Computed values

| compound | space group | observed | functional | remark | bulk over shear modulus | longitudinal sound speed [km/s] | transverse sound speed [km/s] | mean sound speed [km/s] | Debye temperature [K] | minimum lattice thermal conductivity [W/(m K)] |
|---|---|---|---|---|---|---|---|---|---|---|
| Ba2NiAuN (barium nickel gold nitride) | P4/mmm, No. 123 | - | DFT-r2SCAN | metallic, and in good metals electrons carry most of the heat | 2.13 | 3.65 | 1.96 | 2.19 | 227 | 0.51 |
| FeNi6As (iron nickel arsenide) | P4/mmm, No. 123 | - | DFT-r2SCAN | metallic, and in good metals electrons carry most of the heat | 2.42 | 5.80 | 2.99 | 3.35 | 448 | 1.3 |
| CaBPO5 | P3121 | - | DFT-r2SCAN | - | 1.79 | 7.69 | 4.35 | 4.84 | 655 | 1.9 |
| ZnInRhO4 (zinc indium rhodium oxide) | Imma, No. 74 | - | DFT-r2SCAN | - | 2.97 | 6.00 | 2.89 | 3.25 | 425 | 1.3 |
| Zr-Ir-Pd compound Zr3IrPd2 | Cmmm, No. 65 | - | DFT-r2SCAN | metallic, and in good metals electrons carry most of the heat | 6.01 | 4.34 | 1.60 | 1.82 | 205 | 0.60 |
| BaEr2ZnO5 (barium erbium zinc oxide) | Pnma, No. 62 | - | DFT-r2SCAN | - | 1.99 | 5.36 | 2.94 | 3.28 | 410 | 1.1 |
| Mg-Pt-Cu compound Mg2PtCu3 | R-3m, No. 166 | - | DFT-r2SCAN | metallic, and in good metals electrons carry most of the heat | 2.18 | 4.93 | 2.63 | 2.94 | 357 | 0.95 |
| Ruddlesden–Popper Nd2O5S2Ti2 | - | - | DFT-r2SCAN | - | 2.17 | 6.56 | 3.51 | 3.92 | 466 | 1.2 |
| C4H12Cl4N2Pt | Cmce | - | r2SCAN+rVV10 | - | 3.12 | 3.15 | 1.49 | 1.68 | 223 | 0.68 |
| Tm3Mn3Ga2Si | P-62m | - | DFT-r2SCAN | metallic, and in good metals electrons carry most of the heat | 1.35 | 4.45 | 2.72 | 3.00 | 334 | 0.77 |
| Sr-Ru-Ga compound Sr2RuGa6 | P-3m1, No. 164 | - | DFT-r2SCAN | metallic, and in good metals electrons carry most of the heat | 2.17 | 3.85 | 2.06 | 2.30 | 251 | 0.59 |
| Cu2ZnGaTe4 (copper zinc gallium telluride) | I-42m, No. 121 | - | r2SCAN+rVV10 | metallic, and in good metals electrons carry most of the heat | 2.92 | 3.73 | 1.81 | 2.03 | 203 | 0.46 |
| At2GeSc2 | R-3m, No. 166 | - | r2SCAN+rVV10 | - | 1.73 | 2.93 | 1.67 | 1.86 | 179 | 0.36 |
| Sr5Ge3 (strontium germanide) | I4/mcm, No. 140 | - | DFT-r2SCAN | metallic, and in good metals electrons carry most of the heat | 1.42 | 3.90 | 2.35 | 2.60 | 241 | 0.47 |
| Ba4Sb2O | I4mm | - | r2SCAN+rVV10 | - | 1.75 | 3.49 | 1.99 | 2.21 | 199 | 0.38 |
| Mn2OF3 | Imma | - | r2SCAN+U | - | 3.03 | 6.57 | 3.14 | 3.53 | 460 | 1.4 |
| V6FeGe (vanadium iron germanide) | Pm-3, No. 200 | - | DFT-r2SCAN | metallic, and in good metals electrons carry most of the heat | 1.96 | 6.69 | 3.69 | 4.11 | 521 | 1.4 |
| Sr-Ca-Au compound Sr2Ca3Au2 | C2/m, No. 12 | - | DFT-r2SCAN | metallic, and in good metals electrons carry most of the heat | 2.57 | 2.79 | 1.41 | 1.58 | 145 | 0.29 |
| Mg-Zr compound Mg3Zr2 | R-3m, No. 166 | - | DFT-r2SCAN | metallic, and in good metals electrons carry most of the heat | 3.05 | 4.66 | 2.22 | 2.50 | 261 | 0.62 |
| Mg-Nb-Co-Bi compound MgNb2Co3Bi3 | Cc, No. 9 | - | DFT-r2SCAN | - | 1.92 | 4.65 | 2.58 | 2.87 | 322 | 0.78 |
| Ti-Ga-Al compound Ti9Ga2Al | P4/mmm, No. 123 | - | DFT-r2SCAN | metallic, and in good metals electrons carry most of the heat | 1.67 | 6.30 | 3.64 | 4.04 | 474 | 1.2 |
| olivine CoO4P | - | - | r2SCAN+U | - | 1.14 | 6.03 | 3.84 | 4.22 | 562 | 1.5 |
| Ta3Mo2B6 (tantalum molybdenum boride) | Cmmm, No. 65 | - | DFT-r2SCAN | metallic, and in good metals electrons carry most of the heat | 1.52 | 7.09 | 4.20 | 4.65 | 637 | 1.8 |
| Y-Pt-Al compound YPt2Al4 | Pnma, No. 62 | - | DFT-r2SCAN | metallic, and in good metals electrons carry most of the heat | 2.31 | 5.02 | 2.63 | 2.95 | 339 | 0.86 |
| La2Zn7Ga | P-4m2 | - | DFT-r2SCAN | metallic, and in good metals electrons carry most of the heat | 2.04 | 4.29 | 2.34 | 2.60 | 289 | 0.69 |
| IrSiTe | P21/c, No. 14 | - | DFT-r2SCAN | - | 1.53 | 5.21 | 3.08 | 3.41 | 378 | 0.88 |
| Nb4Rh3Pt2 | C2/m | - | DFT-r2SCAN | metallic, and in good metals electrons carry most of the heat | 2.58 | 5.39 | 2.72 | 3.05 | 363 | 0.96 |
| Ba3MgO9Sb2 | P-3m1, No. 164 | - | DFT-r2SCAN | - | 1.50 | 6.17 | 3.67 | 4.06 | 506 | 1.3 |
| Y4CuTe3 | Cmmm | - | r2SCAN+rVV10 | metallic, and in good metals electrons carry most of the heat | 2.12 | 4.15 | 2.23 | 2.49 | 245 | 0.52 |
| Ti3RhN (titanium rhodium nitride) | Cmcm, No. 63 | - | DFT-r2SCAN | metallic, and in good metals electrons carry most of the heat | 2.09 | 7.13 | 3.85 | 4.30 | 539 | 1.5 |
| Ti6GaAl | P-6m2 | Ti3Al0.5Ga0.5 (alloy, P63/mmc): Debye temperature = 465 K (calorimetric, specific heat) | DFT-r2SCAN | metallic, and in good metals electrons carry most of the heat | 1.90 | 6.40 | 3.56 | 3.96 | 465 | 1.2 |
| FNaNiO4S | C2/c, No. 15 | - | r2SCAN+U | - | 2.12 | 5.83 | 3.14 | 3.50 | 464 | 1.3 |